Calculated properties

When Hg3S2Se (R3m) is calculated with Stillinger-Weber (force field), the V/N is 26.1 Å³/atom. When C2N2Se (Cmce) (pressurized to 2 GPa) is calculated with rVV10, the V/N is 17.9 Å³/atom. In experiments on C2N2Se (Pbca) at ambient pressure, the volume is 18.94 Å³/atom (200 K, diffraction). We ran LDA on HfMn2Zn3 (P4/mmm) (remark: not the ground state) and found that its net magnetic moment μ is 0.93 Bohr magnetons per atom. When Be4P3Rb (R-3m) is calculated with MACE-MPA-0 (machine-learned potential) (remark: without LO-TO splitting), the highest-frequency Γ mode without LO–TO splitting is 629 cm^-1.